As5N2S8Cl5 (P1, triclinic) by r2SCAN+D4 -> volume 25.8 Å³ per atom
titanium nickel antimonide (Ti4Ni5Sb4) (P-43m, cubic) by r²SCAN -> volume 16.3 Å³ per atom
CuCl (Pnnm) by r2SCAN+rVV10 -> volume 18.6 Å³ per atom; vs lab value: CuCl (P63mc): volume 21.25 Å³/atom (diffraction)
cesium cobalt sulfide (Cs3CoS3) (C2/m, monoclinic) by r²SCAN -> volume 34.8 Å³ per atom
Mn2Fe4BP2 (Amm2, orthorhombic) by PBE -> volume 10.7 Å³ per atom
Heusler Au2TiIn by PBEsol -> volume 17.6 Å³ per atom; vs lab value: volume 17.38 Å³/atom (diffraction)
Pt2SeBr2 (I-4m2, tetragonal) by r²SCAN -> volume 25.4 Å³ per atom
lithium barium arsenide (LiBaAs) (P-6m2, hexagonal) by r2SCAN+rVV10 -> volume 26.8 Å³ per atom
Cs4PdAu4 intermetallic (I4/mmm, tetragonal) by PBE -> volume 39.2 Å³ per atom
AlPO3 (R-3) by r2SCAN+rVV10 -> volume 11.5 Å³ per atom
Mg2FeH5 (I4/mmm) by r²SCAN -> volume 7.8 Å³ per atom
MoSI (F-43m, cubic) by HSEsol -> volume 22.5 Å³ per atom
chromium manganese carbide (CrMn2C2) (Pnma, orthorhombic), spin polarization neglected by PBE -> volume 8.4 Å³ per atom
PdSeS (P21/c) by vdW-DF3-opt2 -> volume 20.3 Å³ per atom
Cs3SbO3 (P213, cubic) by r2SCAN+rVV10 -> volume 26.7 Å³ per atom; vs lab value: volume 27.24 Å³/atom (293 K, diffraction)
BiMnAsO6 (P312) by r2SCAN+U -> volume 11.8 Å³ per atom
CaHSI (P63mc) by r2SCAN+rVV10 -> volume 27.0 Å³ per atom
potassium copper manganese fluoride (K2CuMnF6) (P4/mbm, tetragonal) by PBE+U -> volume 14.9 Å³ per atom
lithium beryllium phosphate (LiBePO4) (R3, rhombohedral) by r²SCAN -> volume 9.7 Å³ per atom
bismuth gold sulfide (BiAuS2) (R-3m, rhombohedral) by r²SCAN -> volume 21.8 Å³ per atom
thallium indium thorium fluoride (TlInThF6) (P-6, hexagonal) by HSE06 -> volume 17.9 Å³ per atom
brannerite-type magnesium metavanadate (C2/m, monoclinic) by r²SCAN -> volume 11.2 Å³ per atom; vs lab value: volume 11.28 Å³/atom (diffraction)
nickel vanadium sulfide (NiV2S4) (Fd-3m, cubic) by PBEsol -> volume 15.3 Å³ per atom
IrSn2 intermetallic (Fm-3m, cubic) by r²SCAN -> volume 21.5 Å³ per atom; vs lab value: volume 21.22 Å³/atom (diffraction)
thorium phosphide (ThP2) (Pnma, orthorhombic) by r2SCAN+rVV10 -> volume 21.8 Å³ per atom
TaRe2 intermetallic (I4/mmm, tetragonal) by PBE -> volume 16.0 Å³ per atom
Li4TeO5 (I4/m, tetragonal) by r2SCAN+rVV10 -> volume 9.0 Å³ per atom; vs lab value: Li4TeO5 (P-1): volume 9.12 Å³/atom (diffraction)
cobalt platinum oxide (CoPtO3) (C2/m, monoclinic) by r2SCAN+U -> volume 10.7 Å³ per atom
niobium sulfide (NbS4) (P-1, triclinic), spin polarization neglected by HSEsol -> volume 25.0 Å³ per atom
HfTiCo6Be2B2 (P6/mmm), no spin by r²SCAN -> volume 10.3 Å³ per atom
cadmium aluminum sulfide (CdAl4S7) (C2, monoclinic) by r2SCANh -> volume 22.1 Å³ per atom
monoclinic diarsenic trisulfide by r²SCAN -> volume 25.7 Å³ per atom; vs lab value: volume 23.14 Å³/atom (diffraction)